Calculated properties

Ag2BaGa2 (space group I4/mmm) by PBEsol+D3(BJ) -> density of states within about 0.2 eV of the Fermi level 0.602 states/eV per atom
Al4CdRhY2 (space group Amm2) by GGA-PBEsol -> density of states within about 0.2 eV of the Fermi level 0.358 states/eV per atom, shear modulus (Hill average) 56.84 GPa, Young's modulus (Hill average) 141.8 GPa, Poisson's ratio (Hill average) 0.247, longitudinal speed of sound in a polycrystal 5.581 km/s, transverse speed of sound in a polycrystal 3.234 km/s
L12 Cu3Pd (space group Pm-3m), 3 GPa by rSCAN -> volume 12.2 Å³/atom; vs measured: Cu3Pd (Pm-3m) at ambient pressure: volume 12.56 Å³/atom (diffraction)
tungsten trifluoride (space group C2/m), (001)-plane biaxial strain: +0.8% by r2SCAN+rVV10 -> lattice constant a 4.574 Å, lattice constant b 7.918 Å, lattice constant c 5.396 Å, density 8.537 g/cm³, mean distance to the nearest neighbour 2.057 Å, shortest distance from W to its first shell of neighbours 2.056 Å
HgS2Te4Zn5 (space group P3m1) by HSE -> volume 26.9 Å³/atom
MgRh5 (space group P-62m), (0001)-plane biaxial strain: -1% by LDA -> computed band gap 0.00 eV
FeLiO6SnZr (space group R3) by r2SCAN0 (remark: not the ground state) -> computed band gap 4.99 eV
β1-trinickel silicide, applied [110]–[001] shear of +4.5% by r²SCAN -> lowest optical phonon at the zone centre (negative if imaginary) 200.5 cm⁻¹
Ag2S3Ti (space group Cc) by LDA (remark: doubtful: it includes the strain energy of another functional's geometry) -> energy of formation -0.65 eV/atom
AgBaP (space group P63/mmc) by r²SCAN -> lattice constant a 4.497 Å, lattice constant c 8.948 Å, density 5.851 g/cm³, mean distance to the nearest neighbour 2.873 Å; vs measured: a = 4.496 Å (X-ray diffraction)
Fe7Pd (space group Im-3m) by PBEsol+SOC -> density of states within about 0.2 eV of the Fermi level 0.698 states/eV per atom, largest spin moment on one atom 2.692 μB, largest orbital moment on one atom, in size 0.056 μB
HfTa2W3 (space group P-3m1), in the unit cell of TiTa2W3 by SCAN+rVV10 -> density of states within about 0.2 eV of the Fermi level 0.878 states/eV per atom